Simulation summary

GaIn₂P₃ in Imm2, #44, +1.6% uniaxial strain along [010] by PBEsol+D3 → calculated E_g 0.8 eV
VMoTi₂Si₄ in Pmm2, #25 by PET-OMat-S (machine-learned potential) → compression modulus 155 GPa
B₃PAsSb in P3m1, #156 by MACE-MPA-0 (machine-learned potential) → C44 56.47 GPa, ν_H 0.308, Vickers hardness predicted by an empirical model 9.608 GPa, polycrystalline longitudinal sound velocity 6.841 km s⁻¹, aggregate shear-wave velocity V_S 3.600 km s⁻¹, Debye temperature (elastic) 489.7 K
PbSiAs₂ in P3m1, #156 by r2SCAN meta-GGA → DOS within ~0.2 eV of E_F 0.266 states/eV per atom, average band velocity magnitude at E_F 7.044 10⁵ m/s
Sn₂NaAs₂ in R3̄m, #166, +1.2% uniaxial strain along [1-100] by GGA-PBEsol → DOS within ~0.2 eV of E_F 0.309 states/eV per atom, strain energy E_s 0.602 meV atom⁻¹, applied uniaxial stress (σ > 0 for tension) 0.614 GPa
Ti₂ZrPb₃O₉ in Cmm2, #35, +1.2% uniaxial strain along [010] by GGA-PBE → strain energy E_s 0.801 meV atom⁻¹, applied uniaxial stress (σ > 0 for tension) 1.427 GPa
PtRu₃ in P6̄m2, #187, -0.5% biaxial strain in the (0001) plane by GGA-PBEsol → atomic volume 14 Å3/atom
PbHgF₆ in P4/mmm, #123 by GGA-PBE → DOS within ~0.2 eV of E_F 0.134 states/eV per atom
cubic lithium antimonide, on the lattice of Li3Bi by GW (G0W0@LDA) → calculated minimum direct energy gap 2.648 eV; vs lab value: Li3Sb (Fm-3m): smallest direct gap = 3.1 eV (film, optical)
MgAgHBr₂ in Pmmm, #47 by MACE-MPA-0 (machine-learned potential) → lowest ω_opt(Γ) (< 0 if imaginary) -39.28 cm⁻¹
PbTiCSn in Pmm2 by r2SCAN meta-GGA (remark: doubtful) → average band velocity magnitude at E_F 4.281 10⁵ m/s
GeBiSbSe4 in I-4m2, at 4.5 GPa by DFT-LDA → atomic volume 24 Å3/atom